Ca3AgAu2P3 (space group P63/mmc)
functional: r²SCAN
formation energy: -0.96 eV/atom

calcite LuBO$_3$ (space group #167)
functional: GGA-PBE
D$_{calc}$: 6.70 g cm⁻³
energy above the lowest-energy combination of other phases: -43 meV per atom
cohesive energy E$_c$: 7.01 eV/atom
measured: LuBO3 (phase not stated): density = 6.9 g/cm³

triclinic Lu3 Na3 O12 Te2 (space group #1)
functional: HSE
calculated E$_g$: 5.15 eV

orthorhombic C4 K2 N4 Ni2 Pb1 (space group #42), gap: HSE06, wavelength: 589, thickness: 500
functional: r²SCAN with independent particles and HSE06's gap
high-frequency dielectric constant ε$_∞$ in the independent-particle approximation: 15.04

orthorhombic Cr1 Ge1 Mn1 O6 (space group #38)
functional: r²SCAN+U
magnetic moment: 0.22 Bohr magnetons per atom

trigonal F6 Li1 Sn1 Tl1 (space group #149)
functional: r²SCAN+rVV10
formation energy: -2.72 eV/atom

monoclinic B2 Mn1 O4 (space group #15)
functional: PBEsol+U+V (U and V by linear response)
largest magnetic moment on any atom calculated with PBEsol+U+V: 4.24 Bohr magnetons

orthorhombic Be1 Cu1 Mg1 (space group #74)
functional: r²SCAN
magnetic moment: 0.00 Bohr magnetons per atom

monoclinic Ag1 Co2 Cr1 Se4 (space group #12)
functional: r²SCAN
calculated E$_g$: 0.69 eV

orthorhombic Cl1 Cu1 Hg1 Se1 (space group #55)
functional: GGA-PBE
D$_{calc}$: 6.16 g cm⁻³
energy above the lowest-energy combination of other phases: 10 meV per atom
cohesive energy E$_c$: 2.30 eV/atom
measured: Cl1 Cu1 Hg1 Se1 (orthorhombic): density = 6.67 g/cm³ (X-ray density from lattice parameters, X-ray diffraction)

Ba2CoReO6 (space group Fm-3m)
functional: r²SCAN+U
formation energy: -2.43 eV/atom

tetragonal As1 Hg1 K1 (space group #129)
functional: r²SCAN
magnetic moment: 0.00 Bohr magnetons per atom

hexagonal Li1 Pd1 (space group #187)
functional: GGA-PBE
magnetic moment: 0.00 Bohr magnetons per atom

CdCr$_2$S$_4$ thiospinel
functional: GGA-PBE
atomic volume: 19.6 Å3/atom
measured: volume = 19.05 Å³/atom (diffraction)

SrCrHO2 (space group P4/mmm)
functional: GGA-PBE
magnetic moment: 0.00 Bohr magnetons per atom

trigonal Mn1 O6 Sr1 Te1 (space group #149)
functional: r²SCAN
D$_{calc}$: 5.02 g cm⁻³
energy above the lowest-energy combination of other phases: -69 meV per atom
cohesive energy E$_c$: 4.75 eV/atom